DFT results

formula, space group, case, measured, method, remark, volume [Å³/atom]
B20 CoGe, P213, -, -, PET-OMat-S (machine-learned potential), -, 12.5
InGaAlN3, P3m1, -0.75% biaxial strain in the (0001) plane, -, PET-MAD-S 1.6+D3(BJ) (machine-learned potential), -, 12.1
TiTa2N3, "I4/mmm, tetragonal", -, -, GGA-PBEsol, -, 10.2
Au6Cr2O8BrCl, "P4mm, tetragonal", -, -, PET-OMat-S (machine-learned potential), doubtful: it relaxed to a cell whose proportions differ from the given one's by over 8%, 20.0
WZ aluminum arsenide, -, -, AlAs (F-43m): volume 22.67 Å³/atom (diffraction), MS2, -, 23.0
In2Ga2PSb3, "Amm2, orthorhombic", +0.8% equibiaxial strain in (001), -, GGA-PBE, -, 31.3
SnGeSi, Imm2, +2% uniaxial strain along [100], -, PET-OMAD-S (machine-learned potential), -, 25.5
Fe2MnNi2, "I4mm, tetragonal", -, -, GGA-PBEsol, doubtful, 10.6
SnPt2Se6, "P-3m1, trigonal", +3% equibiaxial strain in (0001), -, rev-vdW-DF2, -, 22.6
Ni3In2S2, "R-3m, rhombohedral", -, -, GGA-PBEsol, -, 15.6
Al3PAsSb, "Imm2, orthorhombic", -, -, PET-MAD-S 1.6 (machine-learned potential), -, 24.1
W2SSeTe2, "P3m1, trigonal", -3% equibiaxial strain in (0001), -, rev-vdW-DF2, -, 21.2
Fe3Se4 (triiron tetraselenide), "C2/m, monoclinic", -1.6% equibiaxial strain in (010), unstrained Fe3Se4 (C2/m): volume 17.70 Å³/atom (diffraction), GGA-PBEsol, -, 15.1
Pb2Si6C7Ge, "P3m1, trigonal", -3.6% equibiaxial strain in (0001), -, GFN1-xTB (tight binding), -, 13.5
GeBi2I2, "R-3m, rhombohedral", -1.2% equibiaxial strain in (0001), -, PBE+D3(BJ), -, 33.0
Pb7Bi4Se13, C2/m, -1% uniaxial strain along [100], "unstrained Pb7Bi4Se13 (C2/m): volume 28.43 Å³/atom (100 K, diffraction)", GGA-PBEsol, -, 28.5